{"formula": "NbSn2Se2S4", "sg": "C2/m", "case": "+1.5% biaxial strain in the (001) plane", "xc": "HSE06+D3(BJ)", "volume [Å³ per atom]": 22.5}
{"formula": "C4H9N5", "sg": "C2/c", "case": "(001) plane strained biaxially by -1.5%", "xc": "rVV10", "volume [Å³ per atom]": 8.4, "experimental value": "unstrained C4H9N5 (C2/c): volume = 8.69 Å³/atom (150 K, diffraction)"}
{"formula": "BaSrMg2Si2", "sg": "P4mm", "xc": "r2SCAN meta-GGA", "volume [Å³ per atom]": 27.1}
{"formula": "TaP2", "sg": "P6/mmm", "xc": "vdW-DF-C09", "volume [Å³ per atom]": 14.7}
{"formula": "Y2CoIn8", "sg": "P4/mmm", "xc": "r2SCAN meta-GGA", "volume [Å³ per atom]": 22.9}
{"formula": "Sn4Se3Te", "sg": "Cmmm", "xc": "PET-OMat-S (machine-learned potential)", "volume [Å³ per atom]": 29.0}
{"formula": "PbBiSbB2O7", "sg": "R3", "xc": "HSE06 hybrid DFT", "volume [Å³ per atom]": 13.6}
{"formula": "Nb2MoCu", "sg": "P4/mmm", "xc": "r2SCAN meta-GGA", "volume [Å³ per atom]": 15.9}
{"formula": "FeRu4In5", "sg": "P4/mmm", "case": "at 10 GPa", "xc": "DFT (PBEsol)", "volume [Å³ per atom]": 15.2}
{"formula": "Co5Ga4Al", "sg": "P4/mmm", "case": "+0.75% strain applied along the [110] axis", "xc": "HSE06 hybrid DFT", "volume [Å³ per atom]": 11.4}
{"formula": "Rh3Ni7", "sg": "C2/m", "case": "(100) plane strained biaxially by +1%", "xc": "MACE-MPA-0 (machine-learned potential)", "volume [Å³ per atom]": 12.2}
{"formula": "In3GaAlSb5", "sg": "Imm2", "xc": "r2SCAN meta-GGA", "volume [Å³ per atom]": 32.7}